Computed values

compound	symmetry	system	functional	remark	result	measured
wurtzite CdSe	-	-0.8% biaxial strain in the (11-20) plane	PET-OMAD-S (machine-learned potential)	-	E(ε) − E(0) 0.770 meV per atom; direction-averaged in-plane stress σ_ip (positive for tension) -0.532 GPa	-
NaFeF3	Cmcm	-	DFT-PBEsol	-	ΔH_f -2.2 eV per atom	-
WSeTe	P-6m2	+1% biaxial strain in the (0001) plane	rev-vdW-DF2	-	E(ε) − E(0) 2.529 meV per atom; direction-averaged in-plane stress σ_ip (positive for tension) 1.786 GPa	-
H2TaNbO6	R-3, No. 148	-	MACE-MPA-0 (machine-learned potential)	without LO-TO splitting	ω_max(Γ) 1250 cm-1	-
defect chalcopyrite HgAl2S4	-	-	DFT-PBEsol	doubtful	orientationally averaged effective hole mass (harmonic average) 1.847 mₑ	-
In3GaO6	R3, No. 146	-	DFT (r2SCAN)	-	calculated minimum vertical band gap 2.105 eV	-
TiAgAl	P3m1, No. 156	-	DFT-PBEsol	-	C44 30.11 GPa; isotropic Poisson ratio (VRH) 0.353; aggregate compressional wave velocity V_P 5.100 km/s; transverse sound velocity v_t of the polycrystalline aggregate 2.428 km/s; Debye temperature (elastic) 321.2 K	-
LaInO3	R-3c, No. 167	+1% uniaxial strain along [0001]	DFT-PBE	-	V/N 15 A^3/atom	unstrained LaInO3 (Pnma): volume 13.97 Å³/atom (295 K, diffraction)